HSE predicts that CaRb<sub>2</sub>H<sub>2</sub>Cl<sub>2</sub> [No. 139] has a calculated band gap of 5.0 eV.

r²SCAN gives ZnVTi<sub>2</sub>N [No. 123] a calculated band gap of 0.0 eV.

HSE gives C24H34N2O12 [P-1] a calculated band gap of 3.1 eV.

HSE gives Sn<sub>6</sub>Bi<sub>2</sub>Se<sub>9</sub> [No. 63] a calculated band gap of 0.3 eV.

HSE gives C<sub>4</sub>H<sub>4</sub>FN<sub>3</sub>O [No. 14] a calculated band gap of 4.0 eV.

HSE gives C<sub>12</sub>H<sub>11</sub>Cl<sub>2</sub>HgNOS [No. 2] a calculated band gap of 3.6 eV.

r²SCAN gives Co<sub>3</sub>Th<sub>7</sub> [No. 186] a calculated band gap of 0.0 eV. Measurements on it find a band gap of 0 eV (a metal, no gap).

HSE predicts that KMg<sub>4</sub>P<sub>3</sub>O<sub>12</sub> [No. 58] has a calculated band gap of 7.0 eV.

r2SCAN+rVV10 gives TmPr<sub>2</sub>Cs<sub>3</sub>S<sub>6</sub> [No. 12] (remark: 4f levels left out) a calculated band gap of 2.4 eV.

HSE gives Ac<sub>6</sub>TeO<sub>12</sub> [No. 148] a calculated band gap of 4.1 eV.

r²SCAN predicts that Ni<sub>4</sub>Sc<sub>5</sub>Ge<sub>4</sub>Si<sub>2</sub> [No. 71] has a calculated band gap of 0.0 eV.

r2SCAN+U gives Cr<sub>2</sub>ZnCuBa<sub>2</sub>F<sub>14</sub> [No. 15] a calculated band gap of 1.5 eV.

HSE predicts that BiSI [P21/m] has a calculated band gap of 2.1 eV. When BiSI (Pnma) is measured, the band gap is 1.63 eV (band-edge photoluminescence peak at room temperature).

HSE gives Au<sub>2</sub>BaGeSe<sub>4</sub> [No. 23] a calculated band gap of 1.0 eV.

r²SCAN gives Al<sub>4</sub>Zn<sub>2</sub>Hf<sub>3</sub> [No. 12] a calculated band gap of 0.0 eV.

HSE predicts that TcNaF<sub>5</sub> [No. 15] has a calculated band gap of 3.5 eV.